Formula	Symmetry	Case	experimental value	Method	Result
Ga2SiTe	I-42d, tetragonal	mobile holes (h⁺)	-	HSE06+SOC	Seebeck coefficient at 600 K (doping 1e+18 per cm³) 522 μV/K; Seebeck coefficient at 600 K (doping 1e+19 per cm³) 330 μV/K; Seebeck coefficient at 600 K (doping 1e+20 per cm³) 166 μV/K; Seebeck coefficient at 600 K (doping 1e+21 per cm³) 67 μV/K
NaErO2	C2/c	at 600 K	-	r2SCAN	cubic forces at classical thermal displacements percent of harmonic 22; four phonon percent of heat carrying phonons scattering 19; tunnelling percent of conductivity 19
B3Ba3BiO9	R-3, rhombohedral	T = 300 K	-	r2SCAN	cubic forces at classical thermal displacements percent of harmonic 14; four phonon percent of heat carrying phonons scattering 19; tunnelling percent of conductivity 45
2H-silver indium oxide	-	-	AgInO2 (3-layer polytype, R-3m): smallest direct gap = 3.0 eV (powder, diffuse reflectance)	r2SCAN	calculated least direct gap 1.50 eV
CdS2Zn	Pmc2_1, orthorhombic	electron carriers	-	HSE06+SOC	Seebeck coefficient at 600 K (doping 1e+18 per cm³) -371 μV/K; Seebeck coefficient at 600 K (doping 1e+19 per cm³) -184 μV/K; Seebeck coefficient at 600 K (doping 1e+20 per cm³) -57 μV/K
CRh3Y	Pm-3m, cubic	-	-	HSE06+SOC	undoped carriers of each sign (300 K) 5.4e+20 per cm³; undoped carriers of each sign (600 K) 5.6e+20 per cm³; undoped carriers of each sign (900 K) 6e+20 per cm³
CuIrS4Si	Imma, orthorhombic	-	-	r2SCAN	mean phonon frequency (Cu) 131 cm-1; mean phonon frequency (Ir) 166 cm-1; mean phonon frequency (Si) 325 cm-1; mean phonon frequency (S) 323 cm-1
BaCu2O3	Cmmm, orthorhombic	-	-	HSE06	electronic permittivity 4.56; refractive index 2.13; birefringence 0.577; reflectance below the gap 0.131; electronic polarisability 11.6 Å³ per formula unit
BiCo2GaNb2	I-42d, tetragonal	T = 600 K	-	r2SCAN	frequency below which heat is carried (50%) 69 cm-1; frequency below which heat is carried (90%) 165 cm-1
Hf7O16Zr	P1, triclinic	T = 300 K	-	r2SCAN	lattice thermal conductivity within one 100 nm grain (a) 5.7 W/(m K); lattice thermal conductivity within one 100 nm grain (b) 5.6 W/(m K); lattice thermal conductivity within one 100 nm grain (c) 5.3 W/(m K)
Mg2Ni3O8	C2/m, monoclinic	T = 300 K	-	r²SCAN+U	median free path (heat carriers) 68 nm; median speed (heat carriers) 4.6 km/s; median lifetime (heat carriers) 13 ps
TiAs2O7	C2/c	-	-	r2SCAN	highest polar longitudinal frequency 1013 cm-1